Simulation summary

We ran PET-OMat-S (machine-learned potential) on GeSi2 (space group P3m1) (uniaxial strain ∥ [0001]: -1%) (remark: without LO-TO splitting) and found that its highest zone-center phonon frequency is 479 cm-1.
When Pb2Si4C3Ge3 (space group P3m1) (at 1.5 GPa) is calculated with optB88-vdW, the density of states within about 0.4 eV of the Fermi level is 0.194 states/eV per atom.
When a 2D sheet of plumbous chloride is calculated with DFT (r2SCAN), the ionization energy is 7.57 eV.
We ran DFT (r2SCAN) on Cu2CdWO4 (space group I4mm) and found that its density is 6.353 g/cm³, its mean distance to the nearest neighbour is 2.000 Å, its lattice constant a is 5.617 Å, its lattice constant c is 8.075 Å and its mean distance from the W site to its 4 nearest neighbours is 1.891 Å.
When Mg2Cd3O5 (space group Imm2) is calculated with DFT (PBEsol), the formation energy is -1.68 eV/atom.
We ran rSCAN on PbGe3 (space group P3m1) and found that its density of states within about 0.2 eV of the Fermi level is 0.145 states/eV per atom.
When Al3GaN4 (space group Pm-3m) (at 16 GPa) is calculated with DFT (PBE), the computed band gap is 2.31 eV. As measured, Al3GaN4 (alloy, P63mc) has a band gap of 5.2 eV (film, doped, 295 K, photoluminescence).
When CuAlI3Br (space group Cm) (under 0.5 GPa) is calculated with PBE+D3(BJ), the hole mass (harmonic mean over directions) is 0.849 m_e.
When silicon(IV) oxide (space group Pccn) (+3% biaxial (100) strain at constant perpendicular cell length) is calculated with HSE06@PBE, the computed band gap is 7.18 eV. Experimentally, unstrained SiO2 (phase not stated) has a band gap of 9.0 eV (300 K).
We ran PET-OMAD-S (machine-learned potential) on Ge3Si3N8 (space group C2) (biaxially strained by +4.5% in the (100) plane) and found that its energy relative to the unstrained cell is 38.40 meV/atom and its mean in-plane stress, positive in tension is 12.96 GPa.
When SnSiO4 (space group Cmmm) (biaxially strained by +0.8% in the (001) plane) is calculated with rigid-ion Morse (force field), the lowest optical phonon at the zone centre (negative if imaginary) is -211.4 cm⁻¹.
When EuPtAlGe2 (space group Imm2) is calculated with MACE-MPA-0 (machine-learned potential), the volume is 20.3 Å³/atom.
We ran PET-OMAD-S (machine-learned potential) on germanium (under 1.5 GPa) and found that its bulk modulus is 71 GPa. When Ge (diamond structure, Fd-3m) at ambient pressure is measured, the bulk modulus is 77 GPa (single crystal).
We ran WC on Ti6VSiC4 (space group P-6m2) (remark: doubtful: the run may have ended in a false, metastable or unconverged electronic or spin state) and found that its net magnetic moment is 0.00 μB/atom.
We ran DFT (PBEsol) on Li4MnF7 (space group F-43m) and found that its formation energy is -2.68 eV/atom.
When TiSnS4 (space group P3m1) (uniaxial strain ∥ [11-20]: -1.5%) is calculated with PBE+D3(BJ) (remark: doubtful: the gap is so narrow that the bands may be inverted), the hole mass (harmonic mean over directions) is 0.222 m_e.